With DFT (r2SCAN), we obtain for Ca$_{3}$Hg$_{2}$Ga in No. 123 a lowest ω$_{opt}$(Γ) (< 0 if imaginary) of 46.96 cm-1. With DFT (r2SCAN), we obtain for BaFeZnF6 in P312 a largest local magnetic moment (spin contribution) of 3.595 μ_B. With hybrid DFT (HSE06), we obtain for RuZn$_{2}$ in No. 123 a cell volume per atom of 17 Å³/atom. Calculations on InGa$_{5}$P$_{4}$As$_{2}$ in No. 156 with evGW0@r2SCAN yield a calculated E$_{gap}$ of 1.4 eV. With DFT (r2SCAN), we obtain for Y$_{3}$ZnAl$_{2}$ in No. 123 a cell volume per atom of 23 Å³/atom. With HSEsol, we obtain for CuGaCl$_{4}$ in No. 82 a cell volume per atom of 25 Å³/atom. In the lab, CuGaCl4 (P-42c) shows a volume of 24.90 Å³/atom (288 K, diffraction). With DFT (PBEsol), we obtain for titanium monoselenide in No. 194 (ε_[0001] = +0.5%, uniaxial) a cell length a of 3.352 angstrom, a lattice parameter c of 6.794 angstrom, a density ρ of 6.372 g/cm³, a mean NN distance of 2.575 angstrom, a shortest Se–neighbor distance in the first coordination shell of 2.575 angstrom and a distance from selenium to the furthest atom in its first coordination sphere of 2.575 angstrom. In experiments on unstrained TiSe (NiAs type, P63/mmc), a = 3.572, c = 6.205 Å (298 K). Calculations on SrPdAg4 in P-6m2 (-1% biaxial strain in the (10-10) plane) with hybrid DFT (HSE06) yield a density of states N(E) averaged over approximately E$_{F}$ ± 0.2 eV of 0.271 states/eV per atom, an energy difference ΔE with respect to the unstrained lattice of 1.751 meV/atom and a mean biaxial stress (tension positive) of -1.355 GPa. With MACE-MPA-0 (machine-learned potential), we obtain for Ca$_{2}$ZnAl$_{3}$ in No. 166 a cell volume per atom of 21 Å³/atom. With PET-OMat-S (machine-learned potential), we obtain for Nb$_{3}$VFe$_{4}$Sb$_{4}$ in No. 215 a shear modulus (VRH average) of 81.74 GPa, an aggregate Young's modulus Y (VRH) of 209.7 GPa, a frequency of the highest optical mode at Γ in the computed cell of 319.4 cm-1, an energy of mixing ΔE$_{mix}$ (reference states: NbFeSb and VFeSb, both in space group F$\bar{4}$3m) of 7.549 meV/atom, a VRH Poisson's ratio of 0.283 and an isotropic aggregate V$_{P}$ of 5.706 km s⁻¹. With OFR2, we obtain for Ru$_{3}$Ni$_{2}$ in No. 65 (remark: doubtful: it includes the strain energy of another functional's geometry) an E$_{f}$ of 0.2 eV atom⁻¹. With DFT (PBEsol), we obtain for Si$_{4}$Ge$_{3}$Sn in No. 8 a cell volume per atom of 23 Å³/atom. Calculations on 2H-niobium disulfide (biaxially strained by -2.4% in the (0001) plane) with GFN1-xTB (tight binding) (remark: doubtful: it relaxed to a cell whose proportions differ from the given one's by over 8%) yield a cell volume per atom of 15 Å³/atom. Calculations on C15 TaV2 in Fd-3m with DFT (PBEsol) yield a cell volume per atom of 15 Å³/atom. In experiments on TaV2 (Fd-3m), the volume is 15.29 Å³/atom (diffraction). With DFT (PBEsol), we obtain for MgAgSn$_{2}$ in No. 123 a cell volume per atom of 22 Å³/atom. With WC, we obtain for anti-Ruddlesden-Popper Ca$_{4}$P$_{2}$O a calculated lowest direct band-gap energy E$_{dir}$ of 1.434 eV.